Within r2SCAN+D3(BJ), an Ag dopant on a Sr site (Ag(Sr)) in strontium vanadium oxide (SrV2O6) in C2/m (substitution level 1/6) is found to have a net spin moment of the cell of 1 μB and a largest spin moment on one atom of 0.428 μB.
A neutral Zr-on-Ag antisite defect (ZrAg) (site 1 of 2) in potassium silver zirconium sulfide (K2Ag2ZrS4) in C2 (36-atom supercell, referenced to the pure elements) was studied in DFT (r2SCAN) (remark: doubtful: it includes the strain energy of another functional's geometry), where its formation energy equals -0.2 eV.
A P dopant on an O site (PO) (site 2 of 8) in ordered Hf0.75Zr0.25O2 in Pm (substitution level 1/16) was studied in evGW0@r2SCAN (remark: doubtful), where its calculated widest gap near the Fermi level equals 1.552 eV.
lithium niobium fluoride (Li2NbF6) in P-31m was studied in r2SCAN+rVV10 (remark: doubtful: it includes the strain energy of another functional's geometry), where its formation energy equals -3.2 eV per atom.
Within HSE03, an Y dopant on a La site (YLa) (site 2 of 2) in La3Co2Ni4 intermetallic in C2/m (substitution level 1/9) is found to have a density of states within about 0.4 eV of the Fermi level of 0.535 states/eV per atom.
rhombohedral TaBiBa2O6 was studied in vdW-DF3-opt1, where its calculated widest gap near the Fermi level equals 2.555 eV and its calculated gap between filled and empty levels equals 2.555 eV. As measured, TaBiBa2O6 (R-3) has a band gap of 3.2 eV (film, 40 nm, optical absorption).
Within PBEsol+DMFT, a (0001) film of CoNi3Cu2 (about 12 Å thick, with Ru for the outermost Ni) is found to have a largest lasting moment of a d shell in the paramagnet of 1.311 μB, a largest instantaneous moment of a d shell of 1.721 μB and a mass enhancement of the quasiparticles of 2.459.
A neutral Ir-site vacancy (VIr) in IrIn3 intermetallic in Cmcm (24-atom simulation cell) was studied in hybrid DFT (HSE06), where its density of states within about 0.4 eV of the Fermi level equals 0.284 states/eV per atom.